- tetragonal germania, -4.5% strain applied along the [001] axis: HSE06@PBE calculated energy band gap 3.7 eV; vs measured: unstrained GeO2 (rutile, P42/mnm): band gap = 4.68 eV
- ZrO2 [C2/m]: SCAN (remark: doubtful: it includes the strain energy of another functional's geometry) E_f -3.8 eV/atom; vs measured: ZrO2 (phase not stated): formation enthalpy = -258.2 kcal/mol (298 K)
- beta-silicon nitride, +2% isotropic strain within the (101̄0) plane: GFN1-xTB (tight binding) harmonic mean of the directional hole effective masses 1.691 m_0, total energy per atom referenced to zero strain 9.517 meV/atom, mean in-plane stress (negative in compression) 6.609 GPa
- Ni2P [P-62m], -2.4% uniaxial strain along [0001]: DFT (PBE) mean atomic volume 11 Å3/atom; vs measured: unstrained Ni2P (P-62m): volume = 11.17 Å³/atom (diffraction)
- TaNbCN [P4/mmm, tetragonal], -1.2% isotropic strain within the (100) plane: PET-MAD-S 1.6 (machine-learned potential) total energy per atom referenced to zero strain 3.872 meV/atom, mean in-plane stress (negative in compression) -4.937 GPa
- LaTaN2O [Fmmm]: DFT (PBEsol) cell length a 7.857 Å, lattice constant b 7.973 Å, c-axis lattice parameter 8.249 Å, ρ 9.354 g/cm3, mean nearest-neighbour distance 2.137 Å
- ZrHfO₄ [P4̄m2, tetragonal], at 9 gigapascals: r2SCAN meta-GGA mean atomic volume 11 Å3/atom
- Cd₂SeSO₈ [Pm, monoclinic], +2% (001) biaxial strain, out-of-plane dimension fixed: HSE06@PBE calculated energy band gap 3.8 eV
- Ga₂AlAs₃ [P3m1, trigonal], -1% strain applied along the [112̄0] axis: MACE-MPA-0 (machine-learned potential) (remark: without LO-TO splitting) highest-frequency Γ mode without LO–TO splitting 335 cm^-1
- V₃S₂ [R32, rhombohedral]: DFT (PBE) bulk modulus K 149 GPa
- SnO₂ (stannic oxide) [P3₁21, trigonal]: DFT (PBE) calculated smallest direct gap 1.968 eV; vs measured: SnO2 (P42/mnm): band gap = 3.5 eV (n-type electrode)
- WMoSe4 [P-6m2]: rev-vdW-DF2 harmonic mean of the directional hole effective masses 0.929 m_0
- KCaF3 [Pm-3m]: PBEsol+D3(BJ) effective mass of electrons 0.55 m_0
- CoFe₂Ni [Pmm2, orthorhombic]: EAM (force field) mean atomic volume 11 Å3/atom
- FeB₂N₃ [R32, rhombohedral], treated as non-magnetic: DFT-LDA calculated energy band gap 0.0 eV
- NaCl-type indium monoselenide: DFT-LDA density of states within about 0.2 eV of the Fermi energy 0.475 states/eV per atom, avg. Fermi velocity vF 8.958 10⁵ m/s
- BePbCTe [I2₁2₁2₁, orthorhombic]: DFT (PBE) density of states within about 0.2 eV of the Fermi energy 0.395 states/eV per atom
- Pd₅NiTe₆ [P3̄m1, trigonal], -2.25% axial strain along [0001] at fixed cross-section: DFT (PBE) mean nearest-neighbour distance 2.746 Å, shortest Ni–neighbor distance in the first coordination shell 2.659 Å, longest Ni–neighbour distance in the first coordination sphere 2.711 Å
- HgPbS₂ [P4/mmm, tetragonal]: PBE+D3(BJ) calculated energy band gap 0.0 eV
- Hf3ZrO8 [Amm2], +2% uniaxial strain along [001]: MACE-MPA-0 (machine-learned potential) total energy per atom referenced to zero strain 3.404 meV/atom, uniaxial tensile stress (negative in compression) 4.618 GPa
- Fe₃PtNi₈ [Pmmm, orthorhombic]: DFT (PBE) density of states within about 0.4 eV of the Fermi energy 0.893 states/eV per atom, spin polarization near the Fermi level -56.71 %, largest local magnetic moment (spin contribution) 2.883 μ_B
- face-centered cubic gold: DFT (PBE) density of states within about 0.2 eV of the Fermi energy 0.292 states/eV per atom, avg. Fermi velocity vF 13.26 10⁵ m/s, G_Hill 18.88 GPa, E_Hill 54.20 GPa, c11 154.5 GPa, c12 132.0 GPa; vs measured: shear modulus = 27.8 GPa (298 K), Young's modulus = 82.7 GPa (298 K), C11 = 186 GPa (fcc, single crystal, 298 K), C12 = 161 GPa
- δ-titanium mononitride, +3% isotropic strain within the (001) plane: r2SCAN meta-GGA mean atomic volume 10 Å3/atom; vs measured: unstrained TiN (Fm-3m): volume = 9.51 Å³/atom (diffraction)
- W₆Co₆B [Fd3̄m, cubic]: DFT (PBE) E_f -0.1 eV/atom